Calculated properties

We ran r²SCAN-L on NiCaO₂ (space group P4/mmm) (under 8 GPa pressure) (remark: doubtful) and found that its net magnetization is 0.05 μ_B/atom.
We ran Stillinger-Weber (force field) on ZnSe (space group P4₂/mnm) (-0.75% (100) biaxial strain) and found that its V/N is 25.0 Å^3/atom. As measured, unstrained ZnSe (F-43m) has a volume of 22.76 Å³/atom (diffraction).
When Fe6Pd5Ni (space group Immm) is calculated with r2SCAN, the net magnetization is 1.75 μ_B/atom.
We ran MN12-SX on RhCoCl₆ (space group R3̄) (under 12 GPa pressure) and found that its computed electronic band gap is 2.17 eV.
We ran PBEsol on HgAg₂Sc₃ (space group P4/mmm) and found that its V/N is 19.8 Å^3/atom.
When SnGeSi6 (space group I-4) (-1.2% biaxial strain in the (100) plane) is calculated with r2SCAN, the V/N is 21.6 Å^3/atom.
When Sn₂GeSeTe₂ (space group P3m1) is calculated with PET-MAD-S 1.6 (machine-learned potential), the bulk modulus B is 28 GPa.
When Sc2ZnSnN4 (space group Pm) is calculated with mBEEF, the conduction-band effective mass is 0.21 m0.
When C₁₄H₁₀P₄ (space group P1̄) is calculated with rVV10, the bulk modulus B is 13 GPa.
When RhCs₂Cl₅ (space group P4/mmm) is calculated with SevenNet-0 (machine-learned potential) (remark: without LO-TO splitting), the top zone-centre optical mode is 282 1/cm.
We ran HSE06 on GaS (space group Pnnm) (started as P21/c) and found that its computed electronic band gap is 3.05 eV. When GaS (beta polytype, hexagonal, P63/mmc) is measured, the band gap is 2.53 eV (300 K, photomodulated reflectance).
We ran HSE06 on BiAuTe (space group C2/c) (+2.4% (001) biaxial strain) and found that its relative change in the (001) interplanar spacing is -0.606 %.
When InGaSbAs (space group Pm) is calculated with r2SCAN, the crystal density is 5.511 g/cm³, the average nearest-neighbor distance ⟨dNN⟩ is 2.577 Å, the lattice parameter along the a axis is 7.515 Å, the b lattice parameter is 4.327 Å, the c-axis length is 10.60 Å and the conventional unit cell angle β is 90.44 deg.
We ran PBEsol+U on Zn₃MgSe₂Te₂ (space group Cmm2) and found that its mh* (harmonic average over directions) is 0.275 m0.
We ran SCAN+rVV10 on SnH₄ (space group I4̄3m) and found that its mh* (harmonic average over directions) is 0.874 m0.
When Ca6SO2I6 (space group P-31m) is calculated with HSE06+D3(BJ), the elastic tensor component C13 is 11.90 GPa, the elastic tensor component C33 is 47.29 GPa, the elastic tensor component C44 is 10.41 GPa and the polycrystalline Poisson's ratio ν (Hill average) is 0.289.
We ran rVV10 on USSe (space group Pnma) (+1.5% uniaxial strain along [100]) and found that its net magnetization is 0.67 μ_B/atom. When unstrained USSe (Pnma) is measured, the saturation moment per atom is 0.5 μB (magnetisation).
We ran Stillinger-Weber (force field) on Zn₃Cd₅Se₆Te₂ (space group R3m) and found that its elastic tensor component C44 is 22.88 GPa, its polycrystalline Poisson's ratio ν (Hill average) is 0.297, its speed of sound (longitudinal, polycrystalline) is 3.991 km s⁻¹, its transverse sound velocity vt of the polycrystalline aggregate is 2.145 km s⁻¹ and its elastic Debye temperature θD is 237.6 K.
When CuPbOS (space group P4/nmm) is calculated with r²SCAN+rVV10, the V/N is 20.4 Å^3/atom.
We ran HSE06+BSE on AgRbSiCl₆ (space group P312) (under 2 GPa pressure) and found that its ground-state direct-exciton binding energy is 1.269 eV, its reflectance (589 nm) is 8.994 % and its refractive index n (λ = 589 nm) is 1.857.
We ran mBJ on NbTa₃Y₄O₁₆ (space group C2) and found that its mh* (harmonic average over directions) is 2.250 m0.
We ran r2SCAN on CrTiC (space group R3m) and found that its computed electronic band gap is 0.00 eV.
We ran optPBE-vdW on SnTl₂H₅F (space group I4mm) (remark: doubtful) and found that its mh* (harmonic average over directions) is 1.031 m0.
We ran r2SCAN on BaLa2Nb2O9 (space group I4/mmm) and found that its computed electronic band gap is 1.95 eV.